Computed values

crystal, symmetry, system, functional, remark, result, experiment
rutile HfO2, P42/mnm, -, GW (G0W0 from PBE), -, theoretical band gap 5.52 eV, "HfO2 (monoclinic, P21/c): band gap = 5.7 eV"
brizziite (sodium antimonate), -, "biaxial ε∥ = +1.2%, (0001) plane", DFT-PBE, -, strain energy per atom 3.007 meV/atom; mean biaxial stress (tension positive) 3.144 GPa, -
GaV9GeSi, "Pmm2, no. 25", -, DFT-PBE, -, highest spin moment of any atom 0.140 μB, -
Ni21Ca2B6, "Fm-3m, no. 225", -, DFT-PBE, -, a-axis lattice constant 10.64 Å, -
TlBiTe2, R-3m, -, PET-OMat-S (machine-learned potential), -, volume 36.6 Å³/atom, -
HgCdSeTe, "R3m, no. 160", "biaxial ε∥ = +2%, (0001) plane", Stillinger-Weber (force field), -, lowest optical-branch frequency at the BZ center (negative for an imaginary mode) 51.85 cm⁻¹, -
titanium trialuminide (TiAl3), "I4/mmm, no. 139", fixed CuAl3 cell, WC, -, mean density of states in a window of roughly ±0.2 eV centred on EF 0.646 states/eV per atom; mean carrier speed at the Fermi energy 3.357 10⁵ m/s, -
SnGeSi2O8, Pm, +1% biaxial strain in the (010) plane, SevenNet-0 (machine-learned potential), -, volume 9.7 Å³/atom, -
RuCrCN, "R3m, no. 160", fixed CrMoCN cell, AM05, -, mean density of states in a window of roughly ±0.2 eV centred on EF 0.782 states/eV per atom; mean carrier speed at the Fermi energy 1.702 10⁵ m/s; spin polarization near the Fermi level 50.14 %; highest spin moment of any atom 1.742 μB, -
wurtzite zinc sulfide, -, uniaxial [11-20] strain of +0.8%, Stillinger-Weber (force field), without LO-TO splitting, top zone-centre optical mode 473 cm⁻¹, unstrained ZnS (F-43m): highest zone-centre phonon = 277 cm⁻¹ (Raman scattering at room temperature)
Pb2SiN2Cl2, "C2/m, no. 12", at 4 GPa, rVV10, -, volume 19.5 Å³/atom, -
GeSi3C3Sn, "P3m1, no. 156", -, TPSS, -, mean density of states in a window of roughly ±0.2 eV centred on EF 0.168 states/eV per atom, -